Calculated properties

Within PBEsol, Pb₆S₂SeTe₃ (space group C2/m) ((001)-plane biaxial strain: +0.75%) is found to have a photon energy at which the absorption coefficient reaches 10 μm⁻¹ of 1.236 eV, a reflectivity at 589 nm of 66.95 %, a refractive index at a wavelength of 589 nm of 6.132, an imaginary part of the refractive index at 589 nm of 4.833, a refractive index at a wavelength of 193 nm of 1.301 and an imaginary part of the refractive index at 193 nm of 1.509.
the Mn-Cu-In compound MnCu₄In₃ (space group P3m1) was studied in r2SCAN, where its net magnetic moment μ equals 0.52 μB/atom.
Within PBEsol, Ba₃ZnSe₄ (barium zinc selenide) (space group R3̄c) is found to have an elastic modulus C33 of 68.27 GPa, an elastic modulus C44 of 16.03 GPa, a Poisson's ratio (Hill) of 0.273, an isotropic aggregate V_P of 3.565 km s⁻¹, a transverse sound velocity v_t of the polycrystalline aggregate of 1.993 km s⁻¹ and a Debye temperature from elastic constants of 209.6 K.
the Co-Cu-Sn compound Co₂CuSn₄ (space group C2/m) was studied in PBEsol+DMFT, where its maximum long-time d-shell magnetic moment in the paramagnetic phase equals 0.287 Bohr magnetons, its maximum equal-time d-shell moment equals 1.396 Bohr magnetons and its ratio of the quasiparticle effective mass to the band mass equals 1.452.
Cu₂GaAlTe₂Se₂ (space group C2) was studied in PBEsol, where its ΔH_f equals -0.38 eV per atom.
the Fe-Ru-Sn compound FeRu₅Sn₆ (space group C2/m) was studied in PBEsol, where its calculated energy gap equals 0.00 eV.
the Ti-Co-Cu compound Ti₃Co₄Cu (space group R3̄m) was studied in rMS-RPBEl, where its ΔH_f equals -0.33 eV per atom.
As measured, Mn3Sn (P63/mmc) has a volume of 15.77 Å³/atom (diffraction). Within HSE06, hexagonal Mn₃Sn is found to have a volume of 18.4 Å³/atom.
Within evGW0@PBEsol, Tl₆WO₁₂ (thallium tungsten oxide) (space group R3̄) is found to have a calculated lowest direct bandgap of 0.722 eV.
Rh2Pt7 (space group P-31m) was studied in PBEsol (remark: without LO-TO splitting), where its highest optical phonon frequency at Γ equals 200 1/cm.
Within PET-OMat-S (machine-learned potential), VIrGe (vanadium iridium germanide) (space group P4̄2m) (keeping the TaIrGe lattice) is found to have an elastic modulus C44 of 49.81 GPa, a Poisson's ratio (Hill) of 0.301, an isotropic aggregate V_P of 4.229 km s⁻¹, a transverse sound velocity v_t of the polycrystalline aggregate of 2.255 km s⁻¹ and a Debye temperature from elastic constants of 282.8 K.
Within TM, the Mg-Sc-Fe compound MgSc₂Fe (space group P4/mmm) ((001)-plane biaxial strain: -1%) is found to have a volume of 18.8 Å³/atom.
Within MACE-MPA-0 (machine-learned potential), the Co-Mo compound Co₄Mo₃ (space group I4/mmm) is found to have an elastic modulus C11 of 224.6 GPa, an elastic modulus C12 of 251.6 GPa, an elastic modulus C13 of 206.9 GPa, an elastic modulus C33 of 371.9 GPa and an elastic modulus C44 of 88.70 GPa.
Within r2SCAN, the Co-Pt-Ni compound CoPt₂Ni₅ (space group Cmmm) (keeping the CoFe₂Ni₅ lattice) is found to have a DOS within ~0.2 eV of E_F of 0.991 states/eV per atom, an electron spin polarization in an energy window around E_F of -69.88 % and a maximum local spin moment of 1.888 Bohr magnetons.
Within r2SCAN, ScAgCr₂O₈ (scandium silver chromium oxide) (space group I4̄m2) is found to have a volume of 12.4 Å³/atom.
Within AM05, Co2Pd2Fe (space group I4mm) is found to have a DOS within ~0.2 eV of E_F of 0.847 states/eV per atom, an electron spin polarization in an energy window around E_F of -59.83 % and a maximum local spin moment of 2.773 Bohr magnetons.